DFT results

Calculations on ordered Ge₀.₅Si₀.₅O₂ (No. 65) ([100] axis strained by +1.6%, remaining dimensions unchanged) with HSE06@PBE yield a calculated smallest direct gap of 4.871 eV.

With rev-vdW-DF2, we obtain for ordered In₀.₃₇₅Ga₀.₆₂₅Se₀.₇₅S₀.₂₅ (No. 156) ((0001) in-plane biaxial strain of -1%) a calculated smallest direct gap of 0.748 eV.

Calculations on LaOS (No. 64) (uniaxial strain ε = -0.75% along [100]) with PBEsol+D3(BJ) yield a calculated smallest direct gap of 1.945 eV.

Calculations on CdI2-type I₂Mg ((0001) in-plane biaxial strain of -1.6%) with optB88-vdW yield a calculated smallest direct gap of 3.824 eV.

With HSEsol, we obtain for orthorhombic LaScO3 (Pnma) (+1% biaxial strain in the (001) plane) a calculated smallest direct gap of 5.872 eV. When unstrained LaScO3 (Pnma) is measured, the band gap is 6.0 eV (onset of optical conductivity).

With r2SCAN, we obtain for AlBN₂ (No. 8) ((100) in-plane biaxial strain of +1.6%) a calculated smallest direct gap of 3.879 eV.

Calculations on K4ZnP2 (C2221) with HSE06@PBE yield a calculated smallest direct gap of 1.828 eV.

Calculations on BGa₂InN₄ (No. 156) with GW (G0W0 from PBE) yield a calculated smallest direct gap of 1.655 eV.

With PBEsol, we obtain for Li2BiNbO6 (Amm2) (+1.5% uniaxial strain along [010]) a calculated smallest direct gap of 0.276 eV.

With PBE, we obtain for InN₄Sc₂Y (No. 160) a calculated smallest direct gap of 1.568 eV.

With HSE06, we obtain for zincblende MgS a calculated smallest direct gap of 4.513 eV.

Calculations on ordered Hf₀.₅Zr₀.₅SiO₄ (No. 21) (uniaxial strain ε = -1% along [100]) with HSE06@PBE yield a calculated smallest direct gap of 5.454 eV.

Calculations on ordered Sn₀.₅Si₀.₅O₂ (No. 5) with RPBE yield a calculated smallest direct gap of 3.158 eV.

With HSE06@PBE, we obtain for BN (No. 42) (+2.4% biaxial strain in (010), no Poisson relaxation) a calculated smallest direct gap of 5.759 eV. Measurements on BN (hexagonal (h-BN), P63/mmc) find a smallest direct gap of 6.4 eV (film, 300 K, photocurrent spectroscopy).

With GW (G0W0 from PBE), we obtain for ordered AlTe₀.₂₅Se₀.₅S₀.₂₅ (No. 156) a calculated smallest direct gap of 2.378 eV.

With HSE06@PBE, we obtain for HgPbTe₂ (No. 160) ((0001) in-plane biaxial strain of +3.6%) a calculated smallest direct gap of 0.876 eV.

Calculations on FeSi-type GeRu with GW (G0W0 from PBE) (remark: doubtful: the step to a band edge, which was taken from another method's bands, may not hold here) yield a calculated smallest direct gap of 0.450 eV. When it is measured, the band gap is 0.15 eV (B20 cubic, ceramic, electrical resistivity).

With HSE06@PBE, we obtain for AsNb₂O₁₀Ta (No. 6) (at 8 GPa) a calculated smallest direct gap of 2.545 eV.

With r2SCAN, we obtain for C₂HfSi (No. 186) ((0001) in-plane biaxial strain of +0.8%) a calculated smallest direct gap of 1.478 eV.

With LAK, we obtain for GeBi2In2S7 (P-3m1) a calculated smallest direct gap of 1.475 eV.

With HSE06, we obtain for ordered Sc₀.₅In₀.₅N (No. 156) ((0001) in-plane biaxial strain of +3.6%) a calculated smallest direct gap of 2.030 eV.

Calculations on α-PbF2 (Pnma) (+3.6% biaxial strain in the (001) plane, other dimensions held) with PBE0@PBE yield a calculated smallest direct gap of 6.587 eV. Experiment gives unstrained PbF2 (cubic, Fm-3m) a band gap of 5.0 eV.

With HSE06, we obtain for O₃ScY (No. 156) (fixed LaScO₃ cell) a calculated smallest direct gap of 5.247 eV.

Calculations on Li₇O₆Ta (No. 146) with HSE06@PBE yield a calculated smallest direct gap of 6.738 eV.

With HSE06@PBE, we obtain for Cl₂NbS₂ (No. 12) ([001] axis strained by -3.6%, remaining dimensions unchanged) a calculated smallest direct gap of 2.220 eV.

Calculations on AlFPbS₂ (No. 123) (strained +4.5% in shear between [001] and [100]) with HSE06@PBE yield a calculated smallest direct gap of 1.248 eV.

Calculations on ordered Ba₀.₅Sr₀.₅TiO₃ (No. 25) ([001] axis strained by +2.4%, remaining dimensions unchanged) with SCAN yield a calculated smallest direct gap of 2.751 eV. Measurements on Ba0.5Sr0.5TiO3 (alloy, Pm-3m) find a smallest direct gap of 3.96 eV (film, optical transmittance).

Calculations on a sheet of Bi₂SeTe₂ (under an in-plane biaxial strain of -0.8%) with PBE0@PBE yield a calculated smallest direct gap of 2.292 eV.

With GW (G0W0 from PBE), we obtain for beta-O₇V₂Zn₂ ((010) in-plane biaxial strain of +3%) a calculated smallest direct gap of 4.002 eV.

With LDA, we obtain for Al₂N₅Sc₂Y (No. 160) a calculated smallest direct gap of 1.211 eV.

Calculations on In2SeS (R3m) with HSE06@PBE yield a calculated smallest direct gap of 0.937 eV.

With RPBE, we obtain for beta-Li₂O₄S (No. 14) a calculated smallest direct gap of 5.874 eV.